| compound | space group | system | experiment | method | remark | result |
|---|---|---|---|---|---|---|
| Sr2AuBi | P4/mmm | - | - | r2SCAN | - | DOS near EF (about ±0.4 eV) 0.292 states/eV per atom |
| BaCa3Pd | - | (10-10)-oriented slab, about 14 Å thick (on the ordered crystal's own axes), with Sr for the outermost Ba | - | HSE06 | - | calculated bandgap energy 0.00 eV |
| CoPd2 | Immm | - | - | BEEF-vdW | without LO-TO splitting | highest-frequency Γ mode without LO–TO splitting 206 cm-1 |
| AuAsO4 | I-4 | (100) surface, 12.1 Å film | - | PBEsol+D3(BJ) | - | IP 7.75 eV |
| ordered Hf0.5Ti0.5Br3 | P-31m | - | - | rVV10 | doubtful | formation energy per atom -1.57 eV per atom |
| La2GaAl2Si3 | Pm | - | - | HSE12s | doubtful | ΔH_mix relative to La2GaAl5 (Amm2) and La2GaSi5 (Amm2) -25.09 meV/atom |
| Rb4IBr3F4 | Amm2 | - | - | r2SCAN | - | formation energy per atom -2.03 eV per atom |
| TaRh2(101) | I4_1/amd | 7.6 Å film | - | r²SCAN+SOC | - | surface formation energy 2.90 J/m² |
| Ti3TaW4(100) | Cmm2 | 4.7 Å film | - | HSE06 | doubtful: it includes the strain energy of another functional's geometry | surface formation energy 2.92 J/m² |
| NbCr2Se2S4 | Cm | - | - | HSE06 | - | calculated bandgap energy 0.00 eV |
| In2Ga5As6Sb | Cm | - | - | r²SCANh | - | calculated widest gap in the density of states around EF 0.419 eV; calculated E_LUMO − E_HOMO 0.419 eV |
| Na4Ag2SbBi | Amm2 | - | - | WC | doubtful: it includes the strain energy of another functional's geometry | formation energy per atom -0.31 eV per atom |
| D022 NbAl3 | I4/mmm | neutral niobium-site vacancy, 36-atom cell | - | PBEsol | - | DOS near EF (about ±0.4 eV) 0.224 states/eV per atom |
| ScHf2Ga9 | P4/mmm | neutral scandium-site vacancy, 48-atom cell | - | r2SCAN | - | DOS near EF (about ±0.4 eV) 0.328 states/eV per atom |
| tetradymite-type Bi2Te2Se | - | - | a = 4.281, c = 29.922 Å (powder X-ray diffraction) | r²SCAN+D3(BJ) | - | lattice parameter a 4.302 Å; cell parameter along the c axis 30.86 Å |
| In2Ga2P3As | Pm | neutral phosphorus on the arsenic site (next to 1 Ga and 3 In), 32-atom cell, from the pure elements | - | r2SCAN | - | formation enthalpy -0.10 eV |